We ran revTPSS on the (110) surface of zinc-blende SiGe in F-43m (9.8 Å film, hydrogen-capped) and found that its ionisation energy is 4.59 eV. When SnO (P4/nmm) is measured, the ionisation energy is 4.65 eV (film, p-type, measured in air, photoelectron spectroscopy in air). When a 2D slab of SnO in Pbcm (thickness 1 layer) is calculated with rev-vdW-DF2, the ionisation energy is 5.21 eV. We ran DFT (PBE) on the (100) surface of CdSb2 in Pna21 (17.0 Å film) and found that its ionisation energy is 4.46 eV. When the (001) surface of beta-TaNO in P21/c (7.7 Å film) is calculated with DFT (PBE), the ionisation energy is 6.90 eV. We ran DFT (PBE) on the (112̄0) TaGaC₂ surface in R3m (film thickness 3.4 Å) and found that its ionisation energy is 4.21 eV. When a 2D slab of ZnMgCl₄ in C2/m (layer count 2) is calculated with r2SCAN+D3(BJ), the ionisation energy is 8.28 eV. We ran HSE06@PBE on the (100) surface of HInO2 in Pmn21 (8.2 Å film) and found that its ionisation energy is 7.55 eV. As measured, WS2 (R3m) has an ionisation energy of 5.74 eV (film, 1 layer). When a 2D slab of 2H-WS₂ (thickness 1 layer) is calculated with HSE06@PBE, the ionisation energy is 5.88 eV. When the (100) MgNa₂Cl₄ surface in Pbam (film thickness 6.9 Å) is calculated with HSE06@PBE, the ionisation energy is 7.96 eV. When the (010) Al₃Ga₂P₄As surface in Cm (film thickness 7.8 Å) is calculated with DFT (PBEsol), the ionisation energy is 5.53 eV. We ran DFT (PBE) on the (112̄0) Al₂NP surface in P3m1 (film thickness 3.5 Å) (remark: doubtful) and found that its ionisation energy is 5.86 eV. Experimentally, AgCl (Fm-3m) has an ionisation energy of 6 eV (photoemission threshold). We ran DFT (r2SCAN) on the (001) rock-salt AgCl surface (film thickness 14.0 Å) and found that its ionisation energy is 5.72 eV.